full-Heusler HfMnRh₂ (no spin) was studied in r²SCAN, where its crystal density equals 12.26 g/cc, its cohesive energy (E_coh) equals 5.15 eV per atom and its DOS at the Fermi level equals 2.987 per eV per atom.
Within HSE06, beta-BiI is found to have a computed band gap of 1.24 eV. In the lab, it shows a band gap of 0.12 eV (at 316 K, by angle-resolved photoemission, on a single crystal).